Simulation summary

With HSE06+D3, we obtain for Ba3V2O8 [R-3m] a calculated energy gap of 5.55 eV. Experiment gives Ba3V2O8 (R-3m) an optical gap of 3.57 eV (powder, diffuse reflectance edge). With r²SCAN, we obtain for defect chalcopyrite mercury gallium sulfide a calculated energy gap of 2.04 eV. Measurements on HgGa2S4 (I-4) find a band gap of 2.84 eV (300 K, same data interpreted as direct gap, unpolarized, optical measurements). With LAK, we obtain for monoclinic CdCuO6Se2 [P2_1/c] a calculated energy gap of 1.94 eV. With PBE+D3, we obtain for langbeinite-type dithallium dicadmium sulfate (remark: D3 may have made this false) a calculated energy gap of 4.18 eV. With PBE0, we obtain for löllingite-type ruthenium diarsenide (at the r²SCAN equilibrium geometry) a calculated energy gap of 1.58 eV. Experimentally, it has an optical gap of 0.8 eV (300 K, direct, approximate). With HSEsol, we obtain for rhombohedral dithallium oxide (Tl2O) [R-3m] a calculated energy gap of 0.92 eV. Calculations on monoclinic Hg3Te4Tl2 [C2/c] with PBE0 yield a calculated energy gap of 2.15 eV. Experiment gives Hg3Te4Tl2 (C2/c) an optical gap of 0.9 eV (at an unstated temperature). With HSE06, we obtain for body-centered cubic trisilver phosphate a calculated energy gap of 1.78 eV. With revTPSS, we obtain for CuCrO2 [R-3m] a calculated energy gap of 1.53 eV. When it is measured, the band gap is 3.2 eV. Calculations on tetragonal barium dioxide [I4/mmm] with r²SCAN0 yield a calculated energy gap of 4.74 eV. With HSEsol, we obtain for orthorhombic CsLu7Se11 [Cmce] a calculated energy gap of 2.21 eV. Calculations on monoclinic InKS2 [C2/c] with r²SCANh yield a calculated energy gap of 3.29 eV. Calculations on monoclinic HI3O9Sr [P2_1/c] (at the r²SCAN equilibrium geometry) with HLE17 yield a calculated energy gap of 3.61 eV. Calculations on α-manganomanganic oxide (structure optimized with r2SCAN+U) with r²SCANh yield a calculated energy gap of 2.18 eV. With PBEsol, we obtain for orthorhombic CsDyTe3Zn [Cmcm] (remark: 4f levels left out) a calculated energy gap of 1.25 eV. Experiment gives CsDyTe3Zn (Cmcm) a band gap of 2.12 eV (approximate value). Calculations on chalcopyrite silver thioaluminate (at the r²SCAN equilibrium geometry) with LC-ωPBE yield a calculated energy gap of 8.20 eV. As measured, it has a band gap of 3.13 eV (single crystal, room-temperature gap).